GGA-PBEsol predicts that CaCd2Sb2 (space group P-3m1) has a lattice constant a of 4.639 Å, a c of 7.491 Å, a calculated density of 6.047 g cm⁻³, an average distance from each atom to its closest neighbor of 2.931 Å and a mean separation ⟨d⟩ between calcium and its 6 closest neighbors of 3.205 Å. When it is measured, a = 4.649, c = 7.597 Å (diffraction).

DFT-LDA predicts that C1b NiMnSb has an electronic DOS in a window of about ±0.4 eV centered on the Fermi energy of 0.295 states/eV per atom, a spin polarization near E_F of 72.34 % and a largest local magnetic moment (spin contribution) of 3.901 μB. When it is measured, the ordered moment is 3.85 μB (for Mn, XMCD sum rules).

CHGNet 0.3.0 (machine-learned potential) predicts that the (11-20) surface plane of dicalcium nitride (space group R-3m) (7.1 Å thin film) has a surface energy of 0.5 J m-2.

revTPSS gives silicon-site gallium (Ga_Si) (next to 6 Mn and 3 Nb) in NbMnSi (space group P-62m) (11.1% Ga doping) an electronic DOS in a window of about ±0.4 eV centered on the Fermi energy of 0.703 states/eV per atom, a spin polarization near E_F of 15.41 %, a total spin magnetic moment of the cell of 4.903 μB and a largest local magnetic moment (spin contribution) of 1.227 μB.

GGA-PBE gives L12 LaPd3 (space group Pm-3m) (remark: doubtful: it includes the strain energy of another functional's geometry) a formation energy per atom of -0.8 eV/atom.

DFT-LDA predicts that the (11-20) surface plane of TiAlO3 (space group R3c) (9.8 Å thin film) has a WF of 3.9 eV.

GGA-PBEsol gives the (111) surface plane of damiaoite (PtIn2) (7.3 Å thin film) an average distance from each atom to its closest neighbor of 2.749 Å, a geometric slab thickness excluding atomic radii of 5.408 Å and a closest atom–atom distance of 2.747 Å.

vdW-DF gives a two-dimensional (2D) nanosheet of ordered In0.5Ga0.5S (space group R3m) (2 ML) (remark: doubtful) an ionization energy of 6.0 eV.

rev-vdW-DF2 gives a two-dimensional (2D) nanosheet of PbGeS3 (space group P21/c) (1-layer-thick film) an average distance from each atom to its closest neighbor of 2.330 Å, a geometric thickness (center to center of the outermost atoms) of 7.294 Å, a lattice constant a of 6.869 Å and a b lattice parameter of 10.33 Å.

GGA-PBEsol gives the (010) surface plane of ordered Hf0.5Ti0.5Si2 (space group Amm2) (7.2 Å thin film) an average distance from each atom to its closest neighbor of 2.487 Å, a geometric slab thickness excluding atomic radii of 5.948 Å and a closest atom–atom distance of 2.376 Å.

TPSS predicts that KIn3 (space group Fm-3m) (remark: doubtful) has an electronic DOS in a window of about ±0.4 eV centered on the Fermi energy of 0.338 states/eV per atom.

GGA-PBE predicts that C substituting for N (site 1 of 3) in Sc3In2N5 (space group R-3m) (20% C) (remark: doubtful: the moment doesn't fit the electron count, so bands are partly filled on this k-mesh) has a total spin magnetic moment of the cell of 0.656 μB and a largest local magnetic moment (spin contribution) of 0.520 μB.